DFT results

B1 Co2 (I4/mcm) by DFT (LDA) -> net magnetic moment μ 0.52 μ_B/atom [experiment: net moment 0.54 μB/atom (at a low temperature, by magnetometry, on a single crystal)]
O2 Ti1, (100) thin film, thickness of about 9 Å, with substitution of the outermost O by Te by DFT-PBEsol -> theoretical band gap 0.00 eV
Al1 As1 B1 Sb1 (Cm) by DFT-PBEsol -> average distance from B to its 4 nearest neighbors 2.279 angstrom
BC8 C, Sn<sub>C</sub> center, on 1 of 32 sublattice sites by DFT-r2SCAN (remark: doubtful: it includes the strain energy of another functional's geometry) -> ΔE<sub>sub</sub> 10.40 eV
Ge1 O8 Si1 Sn2 (P1) by MACE-MPA-0 (machine-learned potential) -> compression modulus 18 GPa
GeSi3 (P3m1), neutral Si vacancy (next to 3 Ge and 1 Si), 36-atom cell, Ge-rich by DFT (LDA) -> ΔE<sub>f</sub> 2.60 eV
Ce1 Ge1 Ni2 Si1(100) (I4mm), 6.1 Å thick film by DFT-PBE -> mean NN distance 2.420 angstrom, height difference between the highest and lowest nuclei in the film 4.403 angstrom, shortest interatomic distance 2.204 angstrom
CsMgF3 (Pm-3m) by HSEsol -> theoretical band gap 8.98 eV
W3Se5S, sheet by HSEsol -> theoretical band gap 2.23 eV
Cl6 Mn1 Ni2 (C2/m) by rev-vdW-DF2 -> volume 20.4 Å^3/atom
Fe1 In2 O4 (Fd-3m) by DFT-PBEsol -> volume 12.8 Å^3/atom
Mo2 O8 Sc1 Tl1 (P-3m1), P<sub>O</sub> center (1-fold site), 4.17% P doping by DFT-PBEsol -> theoretical widest DOS gap near the Fermi level E<sub>F</sub> 1.768 eV, theoretical energy separation between the highest filled and lowest empty states 0.000 eV
Cl6 Ga1 Ti1 (R3), two-dimensional crystal, 1L nanosheet by DFT-r2SCAN -> ionization energy 5.77 eV
BC8 Si(001), d<sub>slab</sub> = 6.7 Å, hydrogen termination by rev-vdW-DF2 -> ionization energy 4.49 eV
O3 S1 Zr2 (Pmn2<sub>1</sub>) by DFT-r2SCAN (remark: doubtful: the cell and its end members may not have kept one structure) -> ZrO<sub>2</sub>–ZrS<sub>2</sub> mixing energy (Pnma endmembers as reference) 144.1 meV per atom
O2 Si1 (P1), Al<sub>Si</sub> center (site 3 of 4), on 1 of 8 sublattice sites by DFT-PBE -> net spin magnetisation per cell 1 μ_B, maximum local spin moment 0.236 μ_B
C54 TiSi<sub>2</sub>(001), 6.4 Å thick film by WC -> work function φ 3.84 eV [experiment: TiSi2 (Fddd): work function 4 eV]
AuBr (P42/ncm), sheet, 3 layers by PBE+D3(BJ) -> energy of cleavage 0.31 J/m^2
Cd2 O8 S1 Se1 (Pm), neutral V<sub>Cd</sub> center (site 2 of 2), periodic cell with 24 atoms by DFT-r2SCAN -> net spin magnetisation per cell 2 μ_B, maximum local spin moment 0.424 μ_B
ordered Ga<sub>0.25</sub>Al<sub>0.75</sub>Sb(11-20) (R3m), 10.9 Å thick film by DFT-PBEsol -> surface formation energy 0.61 J/m^2
VMoN2 (P-3m1), (10-10) surface, 7.2 Å film by DFT (LDA) -> average DOS within approximately ±0.2 eV of the Fermi level 0.648 states/eV per atom
Hg2 Mg1 O6 Zn3 (C2) by DFT-PBE -> theoretical band gap 0.00 eV
Al3 O6 V1 (R-3) by DFT-PBEsol -> net magnetic moment μ 0.20 μ_B/atom
Ca2 In2 O5 (Ima2), Hg<sub>In</sub> center (4-fold site), on 1 of 8 sublattice sites by DFT-PBEsol (remark: doubtful: it includes the strain energy of another functional's geometry) -> ΔE<sub>sub</sub> 3.80 eV